crystal; symmetry; theory; result; measured
orthorhombic B1 Li1 O2; Pna2_1; HSE; computed smallest valence-to-conduction band separation at the same k-point 10.47 eV; B1 Li1 O2 (P21/c): optical gap = 7.56 eV (vacuum-UV transmission cutoff)
cubic Ba1 Pt1 Te1; P2_13; HSE; computed smallest valence-to-conduction band separation at the same k-point 0.85 eV; -
tetragonal Br5 Cl1 Cs2 In2; I4mm; HSE; computed smallest valence-to-conduction band separation at the same k-point 1.99 eV; -
monoclinic Li2 O3 Ti1; C2/m; HSE; computed smallest valence-to-conduction band separation at the same k-point 4.78 eV; -
rhombohedral perovskite BiAlO3; -; HSE; computed smallest valence-to-conduction band separation at the same k-point 4.14 eV; -
RbBF4; I-42m; HSE; computed smallest valence-to-conduction band separation at the same k-point 9.86 eV; -
cubic H6 La2 W1; Fm-3m; r²SCANh; "computed smallest valence-to-conduction band separation at the same k-point 1.30 eV; mass density 7.03 g/cm^3"; -
triclinic B1 Be1 Li1 O3; P-1; HSE; computed smallest valence-to-conduction band separation at the same k-point 8.30 eV; -
tetragonal As1 Mg1 Rb1; P4/nmm; HSEsol; "computed smallest valence-to-conduction band separation at the same k-point 1.88 eV; mass density 3.66 g/cm^3; E_compound − E_competing phases -118 meV/atom"; -
Cs2CoO3; C2/m; r²SCAN+U; computed smallest valence-to-conduction band separation at the same k-point 1.80 eV; -
tetragonal Cl5 Cs2 I1 Pd1; I4mm; r²SCAN; computed smallest valence-to-conduction band separation at the same k-point 0.97 eV; -
tetragonal Cl1 Fe1 O4 W1; P4/nmm; r²SCAN+U+rVV10; computed smallest valence-to-conduction band separation at the same k-point 2.73 eV; -